{"compound": "GeS", "space_group": "Cmcm", "system": "on the lattice of SnS", "method": "DFT-LDA", "calculated smallest direct gap [eV]": 1.165, "experiment": "unstrained GeS (Pnma): smallest direct gap 1.6 eV (single crystal, room-temperature absorption)"}
{"compound": "Sn4AuPd6Ag", "space_group": "C2/m", "system": "+2% biaxial strain in the (001) plane, other dimensions held", "method": "GGA-PBEsol", "near-Fermi-level density of states (DOS, window half-width ≈ 0.4 eV) [states/eV per atom]": 0.365, "strain energy per atom [meV atom⁻¹]": 12.33, "mean biaxial stress (tension positive) [GPa]": 5.452}